Calculated properties

With Boltzmann equation in r2SCAN, with Ho's mass set to 45, we obtain for double perovskite HoSr2SbO6 (temperature: 300, mass of: Ho, mass: 45.0) an average lattice thermal conductivity at 300 K (BTE, r2SCAN) with the atomic mass of one element changed of 3.48 W/m-K, a phonon thermal conductivity κ_ph in the highest-κ direction at 300 K, from the Boltzmann equation with r2SCAN and a modified mass for one element of 3.73 W/m-K, a κ_lat along the lowest-conductivity axis (T = 300 K, BTE, r²SCAN, mass of one atomic species changed) of 3.29 W/m-K, a ratio of maximum to minimum directional lattice thermal conductivity at 300 K from the Boltzmann transport equation with r2SCAN and an altered atomic mass for one element of 1.13, an orientationally averaged lattice thermal conductivity κ_l at 300 K with monoisotopic elements and mass substitution on one species (Peierls–Boltzmann equation, r2SCAN) of 3.49 W/m-K and an average frequency-normalised phonon broadening at 300 K from Boltzmann transport in r2SCAN with a modified mass for one element of 2.5 %.
Calculations on Ti2HgSrO6 (space group No. 137) with r²SCAN yield a magnetic moment of 0.00 μB/atom.
With r2SCAN+rVV10, we obtain for BiSbBr2 (space group C2/m) a magnetic moment of 0.00 μB/atom.
With vdW-DF-cx, we obtain for NbSe2Cl2 (space group No. 2) a V/N of 23.4 Å^3/atom. As measured, NbSe2Cl2 (P-1) has a volume of 23.68 Å³/atom (diffraction).